First-principles data

Formula  Space group  Case  Functional  Remark  Result  experiment
In2Te  #63  -2% biaxial strain in the (100) plane  PBEsol  -  lowest ω_opt(Γ) (< 0 if imaginary) 21.16 1/cm  -
MgPt6Si  #123  -  MACE-MPA-0 (machine-learned potential)  -  formation energy -0.49 eV per atom  -
HfMgSc2  #123  -  MACE-MPA-0 (machine-learned potential)  -  volume per atom 23.2 Å³ per atom  -
CaO2  Pna21  -3% biaxial strain in the (001) plane, other dimensions held  HSE06  -  calculated band-gap energy 5.97 eV  -
BaO6V2  #55  on the lattice of BaNb2O6  HISS  -  calculated band-gap energy 3.48 eV  -
Ba2SSeTe2  #1  +2.4% biaxial strain in the (001) plane  HSE06  -  volume per atom 37.8 Å³ per atom  -
laurite (RuS2)  -  -  HSE06  -  calculated band-gap energy 1.77 eV  band gap = 1.3 eV (single crystal, optical)
AlN  #136  +3% uniaxial strain along [110]  MEAM (force field)  -  E_strain 4.881 meV per atom; σ (uniaxial, tension positive) 4.744 GPa  -
monoclinic NO2  #14  at 6 GPa  PET-MAD-S 1.6+D3(BJ) (machine-learned potential)  without LO-TO splitting  highest optical phonon frequency at Γ 1821 1/cm  NO2 (Im-3) at ambient pressure: highest zone-centre phonon = 1724 cm⁻¹ (Raman)
Gd2GeMn2Si5  #38  -  PBEsol+SOC  -  magnetic moment per atom 1.39 Bohr magnetons per atom  -
ordered Mg0.5Zn0.5O  #123  at 10 GPa  r²SCAN  -  lattice constant a 2.950 Å; length of lattice vector c 4.165 Å; theoretical density 5.573 g/cc; average nearest-neighbor distance ⟨dNN⟩ 2.083 Å; smallest first-neighbour distance of magnesium 2.083 Å; longest Mg–neighbour distance in the first coordination sphere 2.086 Å  -
AlBN2  #7  -  LDA  -  calculated band-gap energy 2.57 eV  -